DFT results

With DFT-PBEsol, we obtain for Hf3TiS8 in I-42m (external pressure of 3 GPa) a cell volume per atom of 19.1 Å3/atom.
With DFT-PBEsol, we obtain for β-Ge3N4 in P63/m ((0001)-plane biaxial strain: -1.5%) a cell volume per atom of 12.1 Å3/atom.
Calculations on Pb2LaNbO6 in Pmm2 (-1% axial strain in the [001] direction) with DFT-PBEsol yield a cell volume per atom of 17.1 Å3/atom.
Calculations on Hg4ZnSeTe4 in R3m with r²SCAN+D3(BJ) yield a cell volume per atom of 32.3 Å3/atom.
Calculations on Li2MnF6 in P42/mnm with DFT-PBEsol yield a cell volume per atom of 10.2 Å3/atom. Measurements on Li2MnF6 (P-3m1) find a volume of 10.44 Å³/atom (diffraction).
Calculations on Pd2Ni2GeSi3 in Pm (-0.5% biaxial strain in the (001) plane) with DFT-PBEsol yield a cell volume per atom of 13.5 Å3/atom.
With SevenNet-l3i5 (machine-learned potential), we obtain for Hf3NbFe8 in P3m1 (-1.6% axial strain in the [0001] direction) a cell volume per atom of 13.9 Å3/atom.
Calculations on Ga2B2N3P in Amm2 with DFT-PBEsol yield a cell volume per atom of 10.1 Å3/atom.
Calculations on NaCl-type LuS with PET-OMat-S (machine-learned potential) yield a cell volume per atom of 19.4 Å3/atom. As measured, LuS (Fm-3m) has a volume of 19.12 Å³/atom (diffraction).
With r²SCAN+rVV10, we obtain for SnMgS2 in P4mm a cell volume per atom of 24.6 Å3/atom.
With DFT (LDA), we obtain for CdHgTe2 in P4/mmm (-0.75% axial strain in the [001] direction) a cell volume per atom of 26.3 Å3/atom.
Calculations on SnSi9 in I-4 with DFT-PBE yield a cell volume per atom of 21.7 Å3/atom.
With DFT-PBE, we obtain for SnSiO4 in Cmmm ((001)-plane biaxial strain: -2%) a cell volume per atom of 9.9 Å3/atom.
Calculations on Ru2IrNiSi8 in R3m with DFT-r2SCAN yield a cell volume per atom of 14.5 Å3/atom.
With PET-MAD-S 1.6 (machine-learned potential), we obtain for beta-TeO3 (external pressure of 15 GPa) a cell volume per atom of 10.4 Å3/atom. When TeO3 (R-3c) at ambient pressure is measured, the volume is 11.27 Å³/atom (diffraction).
With DFT-PBEsol, we obtain for Pt3Zn3Sb2 in Pmm2 (external pressure of 4 GPa) a cell volume per atom of 16.4 Å3/atom.